Computed values

[r2SCAN, at 300 K with vibrations] BHf₃N₂ [Cmcm]: volume at 300 K with vibrations by r2SCAN = 12.12 Å³ per atom
[r2SCAN, at 300 K with vibrations] C₂InTi₃ [P6₃/mmc]: volume at 300 K with vibrations by r2SCAN = 13.52 Å³ per atom
[r2SCAN, at 300 K with vibrations] CuNb₅Sn₃ [P6₃/mcm]: volume at 300 K with vibrations by r2SCAN = 18.49 Å³ per atom
[r2SCAN, at 300 K with vibrations] TaMo [Pm-3m]: volume at 300 K with vibrations by r2SCAN = 16.71 Å³ per atom
[r2SCAN, at 300 K with vibrations] CCdN₂ [R3̄m]: volume at 300 K with vibrations by r2SCAN = 13.39 Å³ per atom; vs expt.: volume 13.10 Å³/atom (diffraction)
[r2SCAN, at 300 K with vibrations] Ca₃N₃V [Cmcm]: volume at 300 K with vibrations by r2SCAN = 16.04 Å³ per atom; vs expt.: volume 16.02 Å³/atom (diffraction)
[r2SCAN, at 300 K with vibrations] CPbY₃ [Pm3̄m]: volume at 300 K with vibrations by r2SCAN = 23.88 Å³ per atom
[r2SCAN, at 300 K with vibrations] InSb₂Ti₅ [I4/mcm]: volume at 300 K with vibrations by r2SCAN = 18.82 Å³ per atom
[r2SCAN, at 300 K with vibrations] As₂CoLaNi [I4̄m2]: volume at 300 K with vibrations by r2SCAN = 17.85 Å³ per atom
[r2SCAN, at 300 K with vibrations] As₂BaCa₂O₈ [R3̄]: volume at 300 K with vibrations by r2SCAN = 13.76 Å³ per atom
[r2SCAN, at 300 K with vibrations] GeO₈Si₃ [Immm]: volume at 300 K with vibrations by r2SCAN = 8.25 Å³ per atom
[r2SCAN+rVV10, at 300 K with vibrations] Cs₂NaO₄V [P2₁/m]: volume at 300 K with vibrations by r2SCAN = 19.31 Å³ per atom; vs expt.: volume 20.14 Å³/atom (diffraction)
[r2SCAN, at 300 K with vibrations] GeO₈Sn₃ [Immm]: volume at 300 K with vibrations by r2SCAN = 11.48 Å³ per atom
[r2SCAN, at 300 K with vibrations] N₂OSi₂ [Cmc2₁]: volume at 300 K with vibrations by r2SCAN = 11.96 Å³ per atom; vs expt.: volume 11.82 Å³/atom (diffraction)
[r2SCAN, at 300 K with vibrations] Ge₄Ni₁₅Pt [P4/mmm]: volume at 300 K with vibrations by r2SCAN = 11.36 Å³ per atom
[r2SCAN, at 300 K with vibrations] CrZn₅ [Cmmm]: volume at 300 K with vibrations by r2SCAN = 14.47 Å³ per atom
[r2SCAN, at 300 K with vibrations] As₂Rh [P2₁/c]: volume at 300 K with vibrations by r2SCAN = 17.60 Å³ per atom
[r2SCAN, at 300 K with vibrations] CoMgNi [Amm2]: volume at 300 K with vibrations by r2SCAN = 13.20 Å³ per atom
[r2SCAN+rVV10, at 300 K with vibrations] Bi₂Hf [Pnnm]: volume at 300 K with vibrations by r2SCAN = 26.73 Å³ per atom
[r2SCAN, at 300 K with vibrations] SSc₄Se₃ [R3̄m]: volume at 300 K with vibrations by r2SCAN = 19.98 Å³ per atom
[r2SCAN, at 300 K with vibrations] BaLa₂O₄ [Pnma]: volume at 300 K with vibrations by r2SCAN = 18.17 Å³ per atom
[r2SCAN, at 300 K with vibrations] Co₇NiSi₁₆ [Fm3̄m]: volume at 300 K with vibrations by r2SCAN = 12.68 Å³ per atom
[r2SCAN, at 300 K with vibrations] Pb3GeO5 [P21]: volume at 300 K with vibrations by r2SCAN = 17.45 Å³ per atom; vs expt.: volume 16.69 Å³/atom (diffraction)
[r2SCAN, at 300 K with vibrations] Nd₃Te₄ [I4̄3d]: volume at 300 K with vibrations by r2SCAN = 31.83 Å³ per atom; vs expt.: volume 29.95 Å³/atom (diffraction)